## roquesite (CuInS2)
r2SCAN results
shear modulus: 27.2 GPa
tensile modulus: 72.7 GPa
ν: 0.34
density: 4.75 g/cm^3
bulk modulus −V(∂P/∂V): 73.6 GPa
universal anisotropy: 1.1
measured: density 4.78 g/cm³ (roquesite, calculated from cell, X-ray cell), bulk modulus 75 GPa

## La2MgZr (P4/mmm, tetragonal)
r2SCAN results
real relative permittivity (n² − k²) at 633 nm: -16
imaginary part of the dielectric function at 633 nm: 21

## ZnPtSbO6 (P-31c, trigonal)
r2SCAN results
logarithmic derivative of the magnetic moment with respect to volume: 0.19
bulk modulus −V(∂P/∂V): 139 GPa

## Tl2PbBeCl6 (R3, rhombohedral)
r2SCAN+rVV10 results
atomic volume: 30.4 Å³ per atom